LDA run on cubic ordered Hf0.5Zr0.5Mn2 [F-43m], up-up-down-down magnetic structure finished: calculated energy gap = 0.00 eV
PBEsol run on LiNO3 [R-3c], +1.5% uniaxial strain along [1-100], other dimensions held finished: static ε_r = 7.4
r2SCAN run on rhombohedral CsNa2P [R3m] finished: cell volume per atom = 34.9 Å^3/atom
PBEsol run on cubic Ca8Co [Fm-3m], +1.5% [110] uniaxial strain finished: cell volume per atom = 36.6 Å^3/atom
PET-MAD-S 1.6 (machine-learned potential) run on Zr3MoC4 [I4/mmm] finished: cell volume per atom = 12.3 Å^3/atom
r2SCAN run on Y2OS2 [P21/c] finished: E_form = -2.99 eV per atom
r2SCAN run on orthorhombic ordered Ta0.5Nb0.5Mo [Pmmm], under biaxial strain of -3% in the (010) plane, other dimensions fixed finished: wavenumber of the lowest-lying optical phonon at the Brillouin zone centre (negative if imaginary) = 172.8 cm⁻¹
LDA run on ilmenite CdTiO3, at p = 6 GPa finished: calculated smallest valence-to-conduction band gap at the same k-point = 3.098 eV [measured: CdTiO3 (R-3): band gap 4.03 eV (film, 174.85 nm, UV-Vis transmission)]
HSE06 run on monoclinic Zr6CN4O [C2], biaxially strained by +1.5% in the (001) plane finished: calculated energy gap = 0.00 eV
PBEsol run on monoclinic RbKMoCl4Br2 [C2] finished: cell volume per atom = 27.9 Å^3/atom
HSE06 run on CuNi3Sn3 [Cm], on the lattice of AuNi3Sn3 finished: calculated energy gap = 0.00 eV
PET-MAD-S 1.6 (machine-learned potential) run on monoclinic Zr3VAu2 [Cm] (remark: doubtful: it relaxed to a cell whose proportions differ from the given one's by over 8%) finished: E_form = -0.28 eV per atom